Simulation summary

r2SCAN predicts that Ta2NiS5 (Cmcm) has an E_f of -1.07 eV per atom.
HSE06+D3 predicts that Pt2Si (I4/mmm) has an E_f of -0.85 eV per atom. Experimentally, it has a formation enthalpy of -190 kJ/mol (298.15 K, calorimetry).
r2SCAN+rVV10 gives zircon-type scandium phosphate an E_f of -3.23 eV per atom.
optB88-vdW gives 1T-ZrSe2 (P-3m1) an E_f of -1.40 eV per atom.
r2SCAN+D3 predicts that wittichenite BiCu3S3 has an E_f of -0.28 eV per atom. Experimentally, BiCu3S3 (P212121) has a formation enthalpy of -209.9 kJ/mol (powder, 298 K, EMF with solid electrolyte).
HSE06 predicts that Yb2CdS4 (Fd-3m) has an E_f of -1.65 eV per atom.
SCAN predicts that CsCl-type TiRu has an E_f of -0.93 eV per atom. In experiments on it, the formation enthalpy is -154 kJ/mol (calorimetry).
revTPSS gives CsYHgSe3 (Cmcm) an E_f of -1.33 eV per atom.
LDA predicts that Cu3Au-type HfRh3 has an E_f of -0.75 eV per atom.
revPBE gives SnGeS3 (P2_1/c) (remark: it relaxed far from the starting structure) an E_f of -0.38 eV per atom.
HSE06, corrected for spin-orbit coupling predicts that 1:2 ordered perovskite barium magnesium tantalate has an E_f of -3.12 eV per atom.
PBE gives Ag7AsS6 (P2_13) an E_f of -0.07 eV per atom. In the lab, it shows a formation enthalpy of -201.9 kJ/mol (powder, 298 K, EMF with solid electrolyte).